Simulation summary

## cubic Sc₂Ir₆B (space group Fm3̄m, No. 225), Ti_Sc center, 1 out of 8
rev-vdW-DF2 results
remark: doubtful: it includes the strain energy of another functional's geometry
substitution energy E_sub: 0.1 eV

## YAgS2 (space group P3m1)
DFT-HSE06 results
computed E_gap: 3.2 eV

## tetragonal BaZn₂InSn (space group P4/nmm, No. 129), (100)-oriented surface, slab thickness = 7.0 Å
DFT-HSE06 results
remark: doubtful: it includes the strain energy of another functional's geometry
specific surface energy: 0.7 J/m2

## orthorhombic CrAsSe (space group Pca2₁, No. 29), neutral V_Cr center, pure-element reservoirs, 24-atom supercell
DFT-HSE06 results
remark: doubtful: it includes the strain energy of another functional's geometry
formation enthalpy: 4.0 eV

## orthorhombic Mg₂Co₄AsP₃ (space group Amm2, No. 38)
DFT-HSE06 results
ΔEf: -0.3 eV atom⁻¹

## tetragonal YC2 (space group I4/mmm), La substituting for Y, 1 in 8
DFT-HSE06 results
near-Fermi-level density of states (DOS, window half-width ≈ 0.4 eV): 0.227 states/eV per atom

## orthorhombic LaZn₄ (space group Cmcm, No. 63)
DFT-r2SCAN results
near-Fermi-level density of states (DOS, window half-width ≈ 0.2 eV): 0.528 states/eV per atom

## monoclinic La₃IrPt (space group C2/m, No. 12), (001)-oriented surface, slab thickness = 9.4 Å
MACE-MPA-0 (machine-learned potential) results
specific surface energy: 0.3 J/m2

## beta′-molybdenum(VI) oxide, Te_Mo center (site 1 of 2), 1 out of 8
evGW0@r2SCAN results
remark: doubtful: the k-mesh, or the interpolation on it, may be too coarse
computed widest band gap in the vicinity of the Fermi level: 2.930 eV
computed HOMO-LUMO gap: 2.930 eV
lab value: undoped MoO3 (orthorhombic layered, Pnma): band gap = 3.0 eV

## Sc2AsS (space group R-3m), (11-20) surface, 3.7 Å film
r2SCAN+D3(BJ)-ATM results
specific surface energy: 1.3 J/m2

## hexagonal Ta₂WVS₈ (space group P6̄m2, No. 187), Nb_Ta center, 1 out of 6
r2SCAN+D3(BJ) results
substitution energy E_sub: 0.0 eV

## V4Co4Ni (space group I4/mmm)
DFT-r2SCAN results
volume per atom: 11 Å^3/atom

## SrN (space group C2/m), (001) surface, 19.9 Å film
DFT-r2SCAN results
near-Fermi-level density of states (DOS, window half-width ≈ 0.2 eV): 0.575 states/eV per atom

## tetragonal U₂Cu₄As₅ (space group I4/mmm, No. 139), (101)-oriented surface, slab thickness = 11.7 Å
DFT (LDA) results
remark: doubtful: it includes the strain energy of another functional's geometry
specific surface energy: 1.3 J/m2

## tetragonal SrScAs (space group P4/nmm, No. 129), (100)-oriented surface, slab thickness = 14.9 Å
DFT-HSE06 results
near-Fermi-level density of states (DOS, window half-width ≈ 0.2 eV): 0.480 states/eV per atom

## monoclinic YCuAs₂ (space group C2/m, No. 12)
MS1 results
near-Fermi-level density of states (DOS, window half-width ≈ 0.4 eV): 0.194 states/eV per atom